{"compound": "Zr2TiV2N5", "space_group": "R3m, No. 160", "system": "+0.75% axial strain in the [0001] direction", "method": "SG4", "near-Fermi-level density of states (DOS, window half-width ≈ 0.2 eV) [states/eV per atom]": 0.497, "total energy per atom referenced to zero strain [meV per atom]": 0.454, "axial stress under uniaxial loading (tensile positive) [GPa]": 2.393}
{"compound": "HfGe3O8", "space_group": "P-1, No. 2", "system": "ordered, space group P-1, 46% unlike pairs", "method": "optPBE-vdW", "remark": "doubtful: it includes the strain energy of another functional's geometry", "energy relative to the ordered P2 structure [meV per atom]": -0.992}
{"compound": "Pt3CrY2Si4", "space_group": "P-4m2, No. 115", "method": "r2SCAN meta-GGA", "compression modulus [GPa]": 152}
{"compound": "AlY2BN4", "space_group": "P-6m2, No. 187", "system": "with the lattice vectors of In2AlBN4", "method": "vdW-DF3-opt1", "calculated bandgap energy [eV]": 0.00}
{"compound": "Zr2Hf2S7Se", "space_group": "P3m1, No. 156", "method": "r2SCAN+rVV10", "onset of the high-absorption region (α ≥ 10/μm) [eV]": 1.893, "optical reflectance for 589 nm light [%]": 36.68, "n(589 nm)": 3.785, "extinction coefficient κ (λ = 589 nm)": 1.006, "n(193 nm)": 2.300, "extinction coefficient κ (λ = 193 nm)": 1.980}
{"compound": "In5CaO8", "space_group": "F-43m, No. 216", "method": "r2SCAN meta-GGA", "unit-cell edge length a [Å]": 9.297, "density [g/cc]": 6.135, "average distance from each atom to its closest neighbor [Å]": 2.192, "smallest first-neighbour distance of oxygen [Å]": 2.188, "longest O–X distance (X = first-shell neighbor) [Å]": 2.242}
{"compound": "SnHg3S4", "space_group": "Pmm2", "method": "DFT (PBEsol)", "m_e* [m_0]": 0.35}
{"compound": "C4H5N3O5", "space_group": "P-1", "method": "PET-OMat-S+D3(BJ) (machine-learned potential)", "mean atomic volume [Å^3/atom]": 9.6, "measured": "volume = 9.84 Å³/atom (170 K, diffraction)"}
{"compound": "Ge3SiC4", "space_group": "Pm, No. 6", "method": "GFN1-xTB (tight binding)", "remark": "doubtful: it relaxed to a cell whose proportions differ from the given one's by over 8%", "near-Fermi-level density of states (DOS, window half-width ≈ 0.2 eV) [states/eV per atom]": 0.243}
{"compound": "Bi2Zr3Sb", "space_group": "Cmcm, No. 63", "system": "-1.5% axial strain in the [010] direction", "method": "HSE06 hybrid DFT", "mean atomic volume [Å^3/atom]": 24.1}
{"compound": "Ba3SiO", "space_group": "Pm-3m, No. 221", "method": "revTPSS", "ΔH_f [eV per atom]": -1.27}
{"compound": "Mn2B", "space_group": "I4/mcm, No. 140", "system": "pressure: 2 GPa", "method": "TASK", "calculated bandgap energy [eV]": 0.00, "measured": "Mn2B (phase not stated) at ambient pressure: band gap = 0 eV (a metal, no gap)"}
{"compound": "IrZrSr2O6", "space_group": "C2/m, No. 12", "system": "pressure: 4 GPa", "method": "SevenNet-l3i5 (machine-learned potential)", "mean atomic volume [Å^3/atom]": 13.2}
{"compound": "MgCdRh8Zn4Ge2", "space_group": "I4/mmm", "method": "r2SCAN+D3(BJ)-ATM+SOC", "near-Fermi-level density of states (DOS, window half-width ≈ 0.4 eV) [states/eV per atom]": 0.319}
{"compound": "AlScGa4Y2N8", "space_group": "Amm2, No. 38", "system": "-3% axial strain in the [001] direction", "method": "DFT (PBEsol)", "onset of the high-absorption region (α ≥ 10/μm) [eV]": 3.151, "optical reflectance for 589 nm light [%]": 24.22, "n(589 nm)": 2.935, "extinction coefficient κ (λ = 589 nm)": 0.087, "n(193 nm)": 2.058, "extinction coefficient κ (λ = 193 nm)": 1.955}
{"compound": "C7H8Se", "space_group": "P2_1, No. 4", "method": "rVV10", "mean atomic volume [Å^3/atom]": 10.5}
{"compound": "In2Cu2AgAu2", "space_group": "C2/m, No. 12", "method": "r2SCAN meta-GGA", "calculated bandgap energy [eV]": 0.00}
{"compound": "InKFr2Cl6", "space_group": "Fm-3m, No. 225", "method": "PET-MAD-S 1.6 (machine-learned potential)", "mean atomic volume [Å^3/atom]": 32.8}
{"compound": "Bi2HoO4Cl", "space_group": "P4/mmm, No. 123", "method": "DFT (PBEsol)", "unit-cell edge length a [Å]": 3.840, "length of lattice vector c [Å]": 8.840, "density [g/cc]": 8.692, "average distance from each atom to its closest neighbor [Å]": 2.379, "measured": "a = 3.849, c = 8.885 Å (diffraction)"}
{"compound": "MgZnMo2N4", "space_group": "P-3m1", "system": "-1.2% uniaxial strain along [0001]", "method": "DFT (PBEsol)", "mean atomic volume [Å^3/atom]": 9.7}
{"compound": "Al2Ag4La", "space_group": "I4/mmm, No. 139", "method": "MACE-MPA-0 (machine-learned potential)", "C44 [GPa]": 22.48, "polycrystalline Poisson's ratio ν (Hill average)": 0.360, "aggregate compressional wave velocity V_P [km/s]": 3.851, "polycrystalline transverse sound velocity [km/s]": 1.798, "θ_D from elastic constants [K]": 223.3}
{"compound": "Pd8Fe", "space_group": "I4/mmm, No. 139", "method": "DFT (PBEsol)", "magnetic moment per atom [μB per atom]": 0.63}
{"compound": "Ba4Ir4Ga2SiGe", "space_group": "I4mm", "method": "HISS+SOC", "calculated bandgap energy [eV]": 0.00}
{"compound": "Ga2InTeSe2", "space_group": "P3m1, No. 156", "system": "pressure: 0.5 GPa", "method": "rev-vdW-DF2", "remark": "doubtful: the gap is so narrow that the bands may be crossed or inverted", "calculated bandgap energy [eV]": 0.06}